When PbSn2C3 (space group P3m1) (-2% uniaxial strain along [0001]) is calculated with PBEsol, the average transverse strain is 0.361 %.

We ran PBEsol on orthorhombic WMoRuB2 (space group Cmmm) and found that its crystallographic density D_x is 12.24 g/cm³, its avg. NN distance r_NN is 2.160 Å, its cell parameter a is 8.350 Å, its b is 8.362 Å, its c is 3.128 Å and its mean Ru-site bond distance (CN = 4) is 2.382 Å.

When tetragonal ordered MgSn0.5Si0.5N2 (space group I-4) is calculated with LDA (remark: without LO-TO splitting), the ω_max(Γ) is 782 cm^-1.

Measurements on GeS (Pnma) find a bulk modulus of 40.7 GPa (alpha-SnS type). We ran r2SCAN+rVV10 on orthorhombic germanium monosulfide and found that its bulk modulus B_0 is 30 GPa.

When hausmannite (manganese(II,III) oxide) (+2% isotropic strain within the (100) plane) is calculated with PBEsol (remark: not the ground state; doubtful), the E_strain is 6.112 meV atom⁻¹.

When tetragonal HfNb2N3 (space group P4/mmm) is calculated with PET-OMat-S (machine-learned potential), the formation energy per atom is -1.23 eV per atom.

We ran r2SCAN on PbSnSTe (space group Pmm2) (-3% biaxial strain in the (001) plane) and found that its half-trace of the in-plane stress tensor (compression negative) is -2.631 GPa.

When orthorhombic ordered In0.25Al0.75P0.5As0.5 (space group Pmm2) (+1.6% strain applied along the [100] axis) is calculated with GLLB-SC, the electron effective mass is 0.31 m_e.

We ran PBE0 on monoclinic AlScTa2O8 (space group P2) (external pressure of 12 GPa) and found that its calculated direct band gap is 6.395 eV.

When a two-dimensional (2D) nanosheet of PbGeS2Se2 is calculated with MS2, the workfunction is 5.99 eV.

We ran LDA (VWN) on BiO2 (space group P42/mnm) and found that its density of states within about 0.2 eV of the Fermi energy is 0.384 states/eV per atom.

We ran PET-MAD-S 1.6 (machine-learned potential) on rhombohedral GaBNAs (space group R3m) and found that its bulk modulus B_0 is 142 GPa.

We ran PET-OMat-S (machine-learned potential) on Ti2NbGe6 (space group C222) and found that its wavenumber of the lowest-lying optical phonon at the Brillouin zone centre (negative if imaginary) is 90.07 cm^-1.

When a two-dimensional (2D) nanosheet of ordered WS1.5Se0.5 (uniaxial strain ε_yy = +1%, y in-plane and ⊥ shortest lattice vector) is calculated with HSE06 (remark: doubtful), the conduction band minimum below the vacuum level is 3.34 eV.

Experimentally, VNi2 (Immm) at ambient pressure has a volume of 11.57 Å³/atom (diffraction). We ran PBE on Pt2Mo-type VNi2 (external pressure of 1.5 GPa) and found that its atomic volume is 11.4 Å3/atom.

Experiment gives CaF2 (Fm-3m) a highest zone-centre phonon of 320 cm⁻¹ (fluorite, Raman spectroscopy). When cubic calcium fluoride (space group Fm-3m) is calculated with r2SCAN (remark: without LO-TO splitting), the ω_max(Γ) is 328 cm^-1.